First-principles data

copper oxide Cu3O4 (space group Pm-3n); r2SCAN+U; average volume per atom 10 Å3/atom
tin molybdenum oxide SnMo2O5 (space group P2_1/c); r2SCAN+rVV10; average volume per atom 13 Å3/atom
SnAlMn4WTa (space group R3m); r2SCAN meta-GGA; average volume per atom 15 Å3/atom
copper silicide Cu3Si (space group Pmmn); r2SCAN meta-GGA; average volume per atom 12 Å3/atom
B2O3 (space group P1); r2SCAN+rVV10; average volume per atom 14 Å3/atom; vs measured: B2O3 (P3121): volume = 9.05 Å³/atom (diffraction)
Au2CuGeP2 (space group P-1); r2SCAN+rVV10; average volume per atom 18 Å3/atom
Co2Cu3 intermetallic (space group R-3m); r2SCAN meta-GGA; average volume per atom 11 Å3/atom
Fe3Ni2Cu3 intermetallic (space group P4mm); r2SCAN meta-GGA; average volume per atom 11 Å3/atom
lanthanum copper zirconium nitride LaCuZrN2 (space group P-1); r2SCAN meta-GGA; average volume per atom 15 Å3/atom
BaGe2O4 (space group Cmmm); r2SCAN meta-GGA; average volume per atom 16 Å3/atom
MnFe3In4O12 (space group Pmma); r2SCAN+U+rVV10; average volume per atom 12 Å3/atom
strontium thulium silicide Sr3Tm2Si5 (space group P2_1/m); r2SCAN meta-GGA; average volume per atom 25 Å3/atom
(CH3Cl)2(Cl2) (space group P21/c); rev-vdW-DF2; average volume per atom 15 Å3/atom
niobium platinum silicide NbPt3Si (space group I4/mmm); r2SCAN meta-GGA; average volume per atom 16 Å3/atom
calcium palladium zirconium oxide Ca2PdZrO6 (space group R3); r2SCAN meta-GGA; average volume per atom 13 Å3/atom
yttrium bismuth cobalt selenide YBiCo2Se5 (space group P2_1/m); r2SCAN+rVV10; average volume per atom 25 Å3/atom